Formula & Symmetry & Case & Theory & Remark & Computed band gap [eV] & lab value \\
\hline
VCrPt4 & Pmmm & - & DFT-HSE06 & - & 0.00 & - \\
orthorhombic Mg2Ba2SeS3 & Pmm2 & uniaxial ε_[001] = +2%, ε⊥ = 0 & DFT-HSE06 & - & 3.05 & - \\
hexagonal GaZnY & P63mc & at a pressure of 4 GPa & HISS & - & 0.00 & - \\
tetragonal AgRu4Nb3 & I4/mmm & at the lattice parameters of Nb3Ru4Cu & DFT-r2SCAN & - & 0.00 & - \\
trigonal barium digermanide & P-3m1 & - & rev-vdW-DF2 & - & 0.00 & BaGe2 (orthorhombic, Pnma): band gap 1.0 eV \\
orthorhombic Pt2Mo & Immm & biaxially strained by -1.6% in the (100) plane & HISS & - & 0.00 & - \\
monoclinic TiZrTe4 & P2/m & +2.4% (100) biaxial strain, out-of-plane dimension fixed & DFT (LDA) & - & 0.00 & - \\
tetragonal Au2SrO4 & I41/a & - & DFT-HSE06 & - & 3.23 & - \\
hexagonal hafnium diboride & - & [11-20] axis strained uniaxially by -3% & MN12-SX & - & 0.00 & unstrained HfB2 (P6/mmm): band gap 0 eV (a metal, no gap) \\
monoclinic Sc2Cu2SeSTe2 & C2 & - & DFT-HSE06 & - & 0.44 & - \\
orthorhombic InAuZr & Cmcm & - & HSE12s & - & 0.00 & - \\
hexagonal La2LiC3O9F & P-6m2 & - & DFT (LDA) & - & 3.71 & - \\
monoclinic Al2InSe3 & C2/m & - & PBEsol+D3(BJ) & - & 1.32 & - \\
2H-MoTe2 & P63/mmc & -2% biaxial strain in the (0001) plane & vdW-DF-cx & - & 0.78 & unstrained MoTe2 (2H, P63/mmc): band gap 1.0 eV \\
α-magnesium dihydride & - & - & HSEsol & - & 4.66 & - \\
orthorhombic Li2SiSSe2 & Imm2 & - & DFT-PBEsol & - & 0.47 & - \\
orthorhombic Pb3Si2C3 & Fmm2 & - & HISS & - & 0.00 & - \\
monoclinic lutetium disilicate & P21/c & - & DD-r2SCANH & - & 8.42 & Lu2Si2O7 (C2/m): optical gap 7.15 eV (10 K, exciton peak in synchrotron VUV luminescence excitation) \\
monoclinic GaInSe3 & P21/m & - & optB88-vdW & - & 0.37 & - \\
orthorhombic Au2Tl2Se3S & Amm2 & [010] axis strained uniaxially by +1.2% & HISS & doubtful & 0.59 & - \\
tetragonal tin(IV) oxide & P42/nmc & - & GW (G0W0@r2SCAN) & - & 2.61 & SnO2 (rutile, P42/mnm): band gap 3.7 eV \\
AgCuAsO4 & I-4 & +4.5% shear strain between [100] and [001] & DFT-HSE06 & - & 2.76 & - \\
monoclinic Pt2GeO6 & C2/m & - & DFT-HSE06 & - & 3.24 & - \\
tetragonal BeMg2N2 & I4/mmm & - & revTPSS & - & 0.86 & - \\